| Crystal | Space group | System | Theory | Remark | Result | expt. |
|---|---|---|---|---|---|---|
| In2PbCl2Br2 | P-1 | Ga substituting for Pb, 1 in 5 | rVV10 | - | length of lattice vector a 4.339 Å; lattice constant b 7.094 Å; unit cell dimension c 8.319 Å; average distance from the dopant site to its 6 nearest neighbors 2.715 Å; relative variation of the volume per atom -4.123 % | - |
| tetragonal Mg4ZnSe5 | I-4m2 | - | HSE06 hybrid DFT | - | length of lattice vector a 4.162 Å; unit cell dimension c 29.57 Å; ρ_calc 3.615 g/cm^3; average nearest-neighbor distance 2.546 Å; shortest interatomic distance 2.494 Å | - |
| hexagonal Os2B3 | P6_3/mmc | - | r2SCAN meta-GGA | - | length of lattice vector a 2.928 Å; unit cell dimension c 12.88 Å; ρ_calc 14.34 g/cm^3; average nearest-neighbor distance 2.067 Å; shortest interatomic distance 1.869 Å | a = 2.91, c = 12.91 Å (hexagonal), density 14.48 g/cm³ (hexagonal, theoretical density from lattice) |
| HfRuNiSi2 | I-4m2 | - | r2SCAN meta-GGA | - | length of lattice vector a 3.801 Å; unit cell dimension c 9.869 Å; ρ_calc 9.189 g/cm^3; average nearest-neighbor distance 2.432 Å; shortest interatomic distance 2.307 Å | - |
| tetragonal Pr2S2Te | I4/mmm | - | DFT (PBEsol) | - | length of lattice vector a 4.417 Å; unit cell dimension c 13.67 Å; ρ_calc 5.895 g/cm^3; average nearest-neighbor distance 2.883 Å; S–neighbour distance averaged over the 4 closest atoms 2.693 Å | - |
| AuSn2Bi | R-3m | - | r2SCAN meta-GGA | - | length of lattice vector a 4.291 Å; unit cell dimension c 20.18 Å; ρ_calc 9.958 g/cm^3; average nearest-neighbor distance 2.924 Å; shortest interatomic distance 2.844 Å | - |
| hexagonal Zr2V3Pt | P6_3/mmc | - | r2SCAN meta-GGA | - | length of lattice vector a 5.122 Å; unit cell dimension c 8.762 Å | - |
| orthorhombic ZrGa2 | Cmmm | Hf_Zr, 8.33% Hf | r2SCAN meta-GGA | - | length of lattice vector a 3.984 Å; lattice constant b 12.92 Å; unit cell dimension c 4.115 Å; average distance from the dopant site to its 12 nearest neighbors 2.935 Å; relative variation of the volume per atom -0.276 % | - |
| hexagonal Ca3ZnAl3Ge2 | P-62m | - | r2SCAN meta-GGA | - | length of lattice vector a 7.024 Å; unit cell dimension c 4.380 Å; ρ_calc 3.655 g/cm^3; average nearest-neighbor distance 2.808 Å; shortest interatomic distance 2.737 Å | - |
| KBaHgSb | F-43m | - | HSE06 hybrid DFT | - | length of lattice vector a 8.349 Å; ρ_calc 5.693 g/cm^3; average nearest-neighbor distance 3.615 Å; shortest interatomic distance 3.615 Å | - |
| monoclinic WMoS2Te2 | Pm | - | r2SCAN+rVV10 | - | length of lattice vector a 5.770 Å; lattice constant b 3.348 Å; unit cell dimension c 13.70 Å | - |
| HfVS4 | P-3m1 | Bi substituting for Hf, 1 in 6 | r2SCAN+D3(BJ) | - | length of lattice vector a 3.506 Å; unit cell dimension c 22.75 Å; average distance from the dopant site to its 6 nearest neighbors 2.681 Å; relative variation of the volume per atom 1.763 % | - |
| tetragonal Rb2N3I | P4/mbm | Se_I, 1 in 8 | HSE06 hybrid DFT | - | length of lattice vector a 6.314 Å; unit cell dimension c 8.190 Å; average distance from the dopant site to its 18 nearest neighbors 4.073 Å; relative variation of the volume per atom -0.683 % | - |
| MgGa2GeN4 | I-42m | - | r2SCAN meta-GGA | - | length of lattice vector a 4.574 Å; unit cell dimension c 8.814 Å | - |
| tetragonal RuSn2 | I4/mcm | Ir_Ru, 1 in 8 | r2SCAN meta-GGA | - | length of lattice vector a 6.395 Å; unit cell dimension c 5.769 Å; average distance from the dopant site to its 10 nearest neighbors 2.823 Å; relative variation of the volume per atom 0.144 % | - |
| tetragonal WPd9Zn2 | P4/mmm | Pt_Pd (site 2 of 4), 1 in 36 | r2SCAN meta-GGA | - | length of lattice vector a 3.872 Å; unit cell dimension c 11.74 Å; average distance from the dopant site to its 12 nearest neighbors 2.739 Å; relative variation of the volume per atom 0.028 % | - |
| monoclinic CaHf11Al4N4 | Cm | - | r2SCAN meta-GGA | - | length of lattice vector a 6.643 Å; lattice constant b 17.99 Å; unit cell dimension c 5.923 Å | - |
| rhombohedral Zr3TaWC5 | R3m | Hf_Zr (site 3 of 3), 1 in 12 | r2SCAN meta-GGA | - | length of lattice vector a 3.246 Å; unit cell dimension c 39.59 Å; average distance from the dopant site to its 6 nearest neighbors 2.315 Å; relative variation of the volume per atom 0.090 % | - |
| trigonal InGa3TeSe3 | P3m1 | Sb_Se (site 2 of 3), 1 in 12 | r2SCAN+D3(BJ) | - | length of lattice vector a 3.939 Å; unit cell dimension c 16.35 Å; average distance from the dopant site to its 3 nearest neighbors 2.595 Å; relative variation of the volume per atom 0.165 % | - |
| A15 Nb3Au | - | Mo_Au, 1 in 8 | r2SCAN meta-GGA | - | length of lattice vector a 5.217 Å; average distance from the dopant site to its 12 nearest neighbors 2.885 Å; relative variation of the volume per atom 0.017 % | - |
| FePd2O6 | - | Co_Pd in a sheet, 1 in 8 | r2SCAN meta-GGA | doubtful: the cells may be in different spin or electronic states, so their differences needn't come from the stated change | length of lattice vector a 5.105 Å; thickness excluding van der Waals radii 1.935 Å; average distance from the dopant site to its 6 nearest neighbors 1.913 Å; relative variation of the area per atom -3.951 % | - |
| monoclinic Ba6PtS5 | C2/m | P_S (site 3 of 3), 1 in 15 | r2SCAN meta-GGA | - | length of lattice vector a 7.898 Å; lattice constant b 13.66 Å; unit cell dimension c 7.844 Å; average distance from the dopant site to its 6 nearest neighbors 3.267 Å; relative variation of the volume per atom 0.544 % | - |
| tetragonal Fe5RhPt2 | I4/mmm | Ag_Rh, 1 in 4 | DFT (PBEsol) | - | length of lattice vector a 5.282 Å; unit cell dimension c 7.359 Å; average distance from the dopant site to its 12 nearest neighbors 2.663 Å; relative variation of the volume per atom 1.007 % | - |
| ScV2Ga4 | I4/mmm | - | r2SCAN meta-GGA | - | length of lattice vector a 6.448 Å; unit cell dimension c 5.150 Å | a = 6.432, c = 5.216 Å (experimental value quoted from Grin et al.) |